DFT results

Experiment gives MgB2 (P6/mmm) a resistivity of 10 μΩ cm (AlB2 type, 300 K, clean sample). When AlB2-type magnesium diboride in #191 is calculated with r²SCAN, the intrinsic resistivity at 300 K is 6.6 μΩ·cm.
When AlCu in #194 is calculated with PBE+SOC, the near-Fermi-level density of states (DOS, window half-width ≈ 0.2 eV) is 0.261 states/eV per atom and the Fermi-surface average of v_F is 7.673 10⁵ m/s.
We ran SevenNet-0 (machine-learned potential) on Sr3LaBi2 in Immm and found that its transverse acoustic velocity v_T in polycrystalline form is 1.254 km/s and its Debye characteristic temperature from elastic data is 123.3 K.
In the lab, LiTaO3 (R3c) shows a smallest direct gap of 4.9 eV (298 K). We ran PBE0@PBE on lithium metatantalate (LiTaO3) in #182 and found that its calculated E_g^dir is 5.945 eV.
When SrMoO4 (I41/a) is measured, a = 5.391, c = 12.012 Å (tetragonal scheelite, 300 K, powder XRD) and the density is 4.662 g/cm³ (scheelite). When scheelite-type SrMoO4 in I41/a is calculated with r²SCAN, the unit-cell parameter a is 5.420 Å, the lattice constant c is 11.98 Å, the volumetric mass density is 4.671 g/cm³ and the mean nearest-neighbour distance is 1.912 Å.
When NiSn2 in P-3m1 is calculated with MACE-MPA-0 (machine-learned potential), the bulk modulus B_0 is 68 GPa.
When trilithium arsenide (Li3As) in #194 is calculated with PBEsol+D3(BJ), the calculated electronic band gap is 0.42 eV.
When magnesium monoxide (MgO) ((001) in-plane biaxial strain of -1.5%) is calculated with rigid-ion Morse (force field), the strain energy E_s is 4.662 meV per atom and the average in-plane normal stress (+ tensile, − compressive) is -5.427 GPa.
When gold diantimonide (AuSb2) in #205 (at 8 GPa) is calculated with PET-OMAD-S (machine-learned potential), the Voigt–Reuss–Hill shear modulus is 28.16 GPa, the polycrystalline Young's modulus (Hill) is 78.46 GPa, the elastic tensor component C11 is 168.2 GPa, the elastic tensor component C12 is 99.69 GPa, the elastic tensor component C44 is 24.68 GPa and the VRH Poisson's ratio is 0.393.
When Ta2GaC MAX phase in #194 is calculated with r²SCAN, the calculated electronic band gap is 0.00 eV.
We ran PBEsol on zirconium disilicide (ZrSi2) in #70 and found that its near-Fermi-level density of states (DOS, window half-width ≈ 0.2 eV) is 0.329 states/eV per atom, its directionally averaged bare plasma frequency is 5.399 eV and its orientation-averaged ρλ product is 12.89 10⁻¹⁶ Ω m².
When L12 YIn3 (using the YSn3 cell parameters) is calculated with PET-MAD-S 1.6 (machine-learned potential), the longitudinal sound velocity v_l (polycrystalline) is 3.258 km/s, the transverse acoustic velocity v_T in polycrystalline form is 1.779 km/s and the Debye characteristic temperature from elastic data is 199.5 K.